Simulation summary

compound, space group, case, experiment, theory, remark, result
Ba2Bi2O2Se3, "C2/m, #12", -, -, DD-r2SCANH, -, theoretical band gap 2.2 eV
NaIn2GaI4, "P2/m, #10", -0.75% uniaxial strain along [001], -, GGA-PBEsol, without LO-TO splitting, top zone-centre optical mode 130 cm-1
Mo2SnN, "R3m, #160", -, -, LDA+SOC, doubtful: it includes the strain energy of another functional's geometry, formation energy per atom -0.2 eV/atom
La2NiZnC, "P4/mmm, #123", -, -, PET-OMat-S (machine-learned potential), -, C44 31.95 GPa; isotropic Poisson ratio (VRH) 0.303; polycrystalline longitudinal sound velocity 4.446 km s⁻¹; polycrystalline transverse sound velocity 2.361 km s⁻¹; Debye temperature from elastic constants 283.9 K
Cd2SnPbAs4, "I-42m, #121", -, -, GGA-PBEsol, -, density of states N(E) averaged over approximately EF ± 0.2 eV 0.134 states/eV per atom; G_Hill 19.75 GPa; Young's modulus (Voigt–Reuss–Hill average) 52.58 GPa; C11 69.23 GPa; C12 42.87 GPa; C13 43.70 GPa
In2Ga2Sb3As, "C2, #5", -, -, optB88-vdW, doubtful: it includes the strain energy of another functional's geometry, formation energy per atom -0.1 eV/atom
B19 VPt, "Pmma, #51", +3% uniaxial strain along [001], unstrained VPt (P4/mmm): volume = 14.08 Å³/atom (diffraction), LAK, -, atomic volume 15 Å^3/atom
CaZn2WO6, "R3, #146", -, -, HSE06 hybrid DFT, -, theoretical min. direct gap 4.571 eV
HfTiRuPtSb2, "Cc, #9", -, -, r2SCAN+rVV10, -, atomic volume 20 Å^3/atom
Mo2Ru4AgAl, "R-3m, #166", -3.6% uniaxial strain along [0001], -, DFT-LDA, -, theoretical band gap 0.0 eV
TiNbNi2Zn2, "P-3m1, #164", +1% uniaxial strain along [1-100], -, r2SCAN meta-GGA, -, density of states N(E) averaged over approximately EF ± 0.2 eV 0.425 states/eV per atom; strain energy 0.932 meV per atom; axial stress under uniaxial loading (tensile positive) 2.266 GPa
FrScTe2, "P63/mmc, #194", -, -, HSE06 hybrid DFT, -, atomic volume 37 Å^3/atom
Ti4CN3, "Pmmm, #47", -, -, HSE06 hybrid DFT, -, density of states N(E) averaged over approximately EF ± 0.2 eV 0.309 states/eV per atom; G_Hill 209.4 GPa; Young's modulus (Voigt–Reuss–Hill average) 510.9 GPa; isotropic Poisson ratio (VRH) 0.220; polycrystalline longitudinal sound velocity 10.41 km s⁻¹; polycrystalline transverse sound velocity 6.236 km s⁻¹
WTaPd4, "P4/mmm, #123", -, -, EAM (force field), doubtful: it relaxed to a cell whose proportions differ from the given one's by over 8%, lowest zone-centre optic mode frequency (negative when imaginary) 40.70 cm-1
delafossite CuInO2, "R-3m, #166", -, volume = 13.60 Å³/atom (diffraction), HSE06 hybrid DFT, -, atomic volume 14 Å^3/atom
Cd4SeTe3, "Pm, #6", -, -, r2SCAN meta-GGA, -, unit-cell parameter a 7.464 Å; b 4.564 Å; c-axis length 7.889 Å; D_calc 5.631 g/cm3; mean NN distance 2.750 Å; conventional unit-cell parameter β 90.03 degrees
Al4SnSiSe2, "I-4, #82", -, -, AK13, -, mean clamped-ion dielectric constant 8.377; isotropically averaged refractive index n(λ → ∞) 2.894
Li2SrPbSb2, "P-3m1, #164", -, -, r2SCAN+D3(BJ), -, conduction-band effective mass 0.18 m₀
In4BiSb3, I4mm, -, -, r2SCAN meta-GGA, doubtful: it relaxed to a cell whose proportions differ from the given one's by over 8%, density of states N(E) averaged over approximately EF ± 0.4 eV 0.340 states/eV per atom; maximum zone-centre phonon frequency ω_max of the modelled cell 156.9 cm-1; mixing energy relative to InBi and InSb in the P4/nmm structure 1.040 meV per atom
InGaV2O8, "C2/m, #12", -, -, GGA-PBEsol, -, polycrystalline transverse sound velocity 3.279 km s⁻¹; Debye temperature from elastic constants 468.0 K
chalcopyrite CdGeAs2, -, -, -, SevenNet-l3i5 (machine-learned potential), -, lowest zone-centre optic mode frequency (negative when imaginary) 47.19 cm-1
LuInGa2N4, "I-4, #82", -, -, GGA-PBEsol, -, static dielectric constant ε0 12
Ti4CuAl3, "P3m1, #156", -, -, HISS+SOC, -, theoretical band gap 0.0 eV
ZrTaSi, "P-62m, #189", on the lattice of ZrMoSi, -, HSE12s, -, density of states N(E) averaged over approximately EF ± 0.2 eV 0.870 states/eV per atom
Sr2MnPbTe4, "P2/m, #10", -, -, HSE06 hybrid DFT, -, net spin moment 0.6 Bohr magnetons per atom
Au2CdSiSe3Te, "Cm, #8", -, -, TASK, doubtful, hole eff. mass (directional harmonic avg.) 0.540 m₀
SrPtMg2Si, "I4mm, #107", -, -, GGA-PBEsol, -, compression modulus 64 GPa
CaCuP, "P63/mmc, #194", -, -, r2SCAN meta-GGA, -, atomic volume 18 Å^3/atom
HgNi, "Pm-3m, #221", -, "HgNi (AuCu (L1_0) type, P4/mmm): density = 15.4 g/cm³ (X-ray density, X-ray diffraction)", r2SCAN meta-GGA, -, D_calc 14.31 g/cm3; mean NN distance 2.694 Å; unit-cell parameter a 3.110 Å; mean distance d_avg of the 8 nearest atoms from the Hg site 2.694 Å
hexagonal CdTe, -, +1.5% biaxial strain in the (11-20) plane, -, MS1, -, strain energy 2.761 meV per atom; mean in-plane stress σ∥ (positive = tensile) 0.968 GPa
In5P4As, "I-4, #82", -, -, HSE06 hybrid DFT, -, theoretical band gap 1.2 eV
YMnPb, "P63/mmc, #194", -, -, r2SCAN meta-GGA, -, atomic volume 24 Å^3/atom